Calculated properties

| crystal | symmetry | system | functional | remark | result | experimental value |
|---|---|---|---|---|---|---|
| Ge2Si6TaTi2Zr | C2 | - | GGA-PBEsol | - | ΔHf -0.59 eV/atom | - |
| Pb2BiVO6 (lead bismuth vanadium oxide) | P4/mmm | pressurized to 6 GPa | GGA-PBEsol | not the ground state | volumetric change -4.410 % | - |
| TaNbO5 (tantalum niobium oxide) | I4mm | - | GGA-PBEsol | - | calculated bandgap energy 1.27 eV | - |
| SnSi7 | P3m1 | - | PET-MAD-S 1.6 (machine-learned potential) | without LO-TO splitting | highest optical phonon frequency at Γ 494 cm^-1 | - |
| InGaTe2 (indium gallium telluride) | I222 | biaxially strained by -1% in the (100) plane | GGA-PBE | - | strain-induced change in total energy 0.988 meV per atom; avg. in-plane stress (+ = tension) -0.409 GPa | - |
| ScInAlN3 (scandium indium aluminum nitride) | Imm2 | - | GGA-PBEsol | - | effective mass of electrons 0.52 m_0 | - |
| NaMo3Se3 (sodium molybdenum selenide) | P63/m | - | GGA-PBE | - | cell volume per atom 21.8 Å3/atom | - |
| HfTiO4 (hafnium titanium oxide) | P-4m2 | constrained to the HfSnO4 lattice | GW (G₀W₀@PBE) | - | calculated bandgap energy 3.56 eV | HfTiO4 (orthorhombic, Pbcn): optical gap = 3.42 eV (film, as deposited, indirect allowed transition, XPS Hf:Ti 0.48:0.52, optical absorption) |
| Cs2ZrWCl6 | P-3m1 | - | GGA-PBE | - | ΔHf -1.34 eV/atom | - |
| CGeSiSn | R3m | - | rev-vdW-DF2 | - | ΔHf 0.20 eV/atom | - |
| ZrTa2W3C6 (zirconium tantalum tungsten carbide) | Cm | under uniaxial strain of -0.8% in the [010] direction | GGA-PBE | - | longest C bond length in the first coordination shell 2.376 Å; mean ε_trans 0.257 % | - |
| intermetallic Nb3Mo3Co7 | R3m | - | MACE-MPA-0 (machine-learned potential) | - | GH 80.54 GPa; E_VRH 214.5 GPa; elastic stiffness constant C11 319.5 GPa; elastic stiffness constant C12 156.5 GPa; elastic stiffness constant C13 149.8 GPa; elastic stiffness constant C33 363.1 GPa | - |
| B2LuS6Sc | R-3 | - | HSE06 hybrid DFT | - | calculated min. direct gap 3.206 eV | - |
| VW3Si4 (vanadium tungsten silicide) | Pmm2 | - | PET-OMAD-S (machine-learned potential) | - | cell volume per atom 14.2 Å3/atom | - |
| intermetallic FeCo2 | P-3m1 | - | GGA-PBEsol | - | electronic DOS in a window of about ±0.2 eV centered on the Fermi energy 1.097 states/eV per atom; average electron speed at the Fermi level 2.890 10⁵ m/s; spin polarization near the Fermi level -47.04 %; maximum local spin moment 2.261 μB | - |
| Au2GaAl3 | Pmmm | at 3 GPa | GGA-PBE | - | a 3.651 Å; b lattice parameter 3.969 Å; c 7.745 Å; density 8.057 g/cm³; mean nearest-neighbor separation 2.671 Å; shortest Al–X distance (X in the first shell) 2.655 Å | - |
| Si clathrate VIII | - | pressurized to 2 GPa | GGA-PBE | - | orientationally averaged effective hole mass (harmonic average) 0.410 m_0 | Si (phase not stated) at ambient pressure: hole mass = 0.16 m_e (lowest hole mass) |
| SrHfMo2P6 (strontium hafnium molybdenum phosphide) | Pma2 | biaxially strained by +1% in the (001) plane | GGA-PBEsol | - | electronic DOS in a window of about ±0.4 eV centered on the Fermi energy 0.424 states/eV per atom; strain-induced change in total energy 2.462 meV per atom; avg. in-plane stress (+ = tension) 2.289 GPa | - |
| Mg2Zn3O5 (magnesium zinc oxide) | Imm2 | biaxially strained by +1% in the (001) plane | rigid-ion Morse (force field) | - | cell volume per atom 11.9 Å3/atom | - |
| 4H-CSi | P63mc | initial symmetry P63mc, configuration 1 | MACE-MPA-0 (machine-learned potential) | - | energy difference ΔE with respect to the P3m1 phase 1.40 meV per atom | - |
| SnGe (tin germanide) | R-3m | - | r2SCAN meta-GGA | - | electronic DOS in a window of about ±0.2 eV centered on the Fermi energy 0.134 states/eV per atom | - |
| In2GaAlSb4 (indium gallium aluminum antimonide) | Pmm2 | biaxially strained by +1% in the (001) plane | GGA-PBEsol | - | cell volume per atom 32.0 Å3/atom | - |
| GaS | R-3m | - | PBE+D3(BJ) | - | cell volume per atom 21.6 Å3/atom | GaS (P63/mmc): volume = 21.57 Å³/atom (diffraction) |
| SiGe2N4 | I-42d | -1.5% biaxial strain in the (001) plane, other dimensions held | HSE06@PBE | - | calculated bandgap energy 4.49 eV | - |